Calculated properties

Formula	Symmetry	Case	Theory	Remark	Volume [A^3/atom]	expt.
ZnBeS₂	R3m	+1.6% equibiaxial strain in (0001)	r2SCAN	-	17.4	-
YNaO₂	R3m	-	vdW-DF2	-	15.2	YNaO2 (C2/c): volume = 13.62 Å³/atom (diffraction)
Ni₂PdCoN	P4/mmm	-	MACE-MPA-0 (machine-learned potential)	-	10.8	-
AlGa₃P₂As₂	R3m	+3% equibiaxial strain in (11-20)	PET-MAD-S 1.6 (machine-learned potential)	-	22.5	-
HfZrSbP	R3m	-	MS-B86bl	-	20.7	-
Ca₃Na₃P₂Sb	P-62m	-	r2SCAN+D3(BJ)	-	24.1	-
Pd₂TiHf₃	P4mm	-	r2SCAN+rVV10	-	18.2	-
Mg₄SiGeO₈	F-43m	-	SCAN	doubtful: the pseudopotential, basis or grid may have caused an error	9.6	-
Mg₂Sr₄Sb₃As	Cm	-	PET-OMat-S (machine-learned potential)	-	33.4	-
Hg₂STe	P-4m2	+3% equibiaxial strain in (001)	PBEsol	-	30.3	-
Ca₂BaO₃	Immm	-	rigid-ion Morse (force field)	-	15.9	-
CdZnRbBO₃Cl₂	R3	-	PBEsol	-	23.1	-
Sr2BiCl	R-3m	-	r2SCAN	-	35.7	-
In₃NSb₂	I-4m2	-	TM	-	26.8	-
BaO₂	Fm-3m	-	PBEsol	-	18.6	BaO2 (I4/mmm): volume = 16.33 Å³/atom (diffraction)
α-PtO₂	P6₃mc	+1% equibiaxial strain in (0001)	PET-OMat-S+D3(BJ) (machine-learned potential)	-	12.1	-